YRbS2 in No. 166 by r2SCAN → volume 27.4 Å³ per atom [measured: volume = 26.95 Å³/atom (302 K, diffraction)]
MgSn3O4 in No. 38 by LAK → mean electron effective mass 0.32 electron masses
Ag2LaMg2 in No. 139 by PBEsol → density of states within about 0.2 eV of the Fermi level 0.679 states/eV per atom, Drude plasma energy (mean over directions) 5.156 eV, Drude plasma energy (in the basal plane) 5.216 eV, Drude plasma energy (along c) 5.032 eV, resistivity times mean free path, ρλ (mean over directions) 11.24 10⁻¹⁶ Ω m², resistivity times mean free path, ρλ (in the basal plane) 11.12 10⁻¹⁶ Ω m²
Au2PtCa in No. 123 by MACE-MPA-0 (machine-learned potential) → volume 18.8 Å³ per atom
Zn5PbS4Te2 in No. 8 by r2SCAN+rVV10 → hole mass (harmonic mean over directions) 0.545 m_e
L12 Pd3V by r2SCAN → net magnetic moment 0.36 μB per atom
GeSSe in No. 9 by optB88-vdW → formation energy -0.33 eV per atom
ordered Sr2Sb0.5As0.5 in No. 123 by r2SCAN → resistivity times mean free path, ρλ (along c) 28.71 10⁻¹⁶ Ω m²
ZrW2S5Se in Cm, at 3 GPa by r2SCAN+rVV10 → longest distance from Zr to its first shell of neighbours 2.646 Å, change in volume -6.147 %
InSbF6 in No. 12, shear strain of +0.75% between the [100] and [010] directions by HSE06 (remark: doubtful: the cell may not be fully relaxed) → calculated band gap 4.31 eV
In2MgGeN4 in No. 121 by HSE06 → elastic Debye temperature 491.8 K
H2InF5 in P1 by rVV10 → shear modulus (Hill average) 14.36 GPa, Young's modulus (Hill average) 36.93 GPa, Poisson's ratio (Hill average) 0.286
OsCu5 in Cmmm by HSE06 → lowest optical phonon at the zone centre (negative if imaginary) 116.7 cm⁻¹
Cd2SnCs2Te4 in No. 12, lattice fixed to that of Rb2SnCd2Te4 by HSE06 → calculated band gap 1.38 eV
ordered Sn0.875Ge0.125 in No. 8, at p = 4 GPa by r2SCAN → volume 31.3 Å³ per atom
Ge2Sn in No. 119 by r2SCAN → density 5.457 g/cm³, mean distance to the nearest neighbour 2.572 Å, lattice constant a 4.227 Å, lattice constant c 17.98 Å, mean distance from the Sn site to its 4 nearest neighbours 2.630 Å